{"compound": "cubic RuPtP", "space_group": "F-43m", "system": "+1% biaxial strain in the (110) plane, other dimensions held", "method": "rev-vdW-DF2", "density of states within about 0.2 eV of the Fermi level [states/eV per atom]": 0.361, "mean Fermi velocity [10⁵ m/s]": 8.091}
{"compound": "KZn4P3", "space_group": "R-3m", "measured": "volume = 20.19 Å³/atom (200 K, diffraction)", "method": "r2SCAN", "volume [Å³/atom]": 19.9}
{"compound": "triclinic C6H4BrNO2", "space_group": "P-1", "system": "at 1.5 GPa", "method": "LDA", "mean electron mass [m_e]": 1.36}
{"compound": "AlMoN2", "space_group": "P-3m1", "method": "PET-OMat-S (machine-learned potential)", "remark": "without LO-TO splitting", "top optical phonon [cm-1]": 724}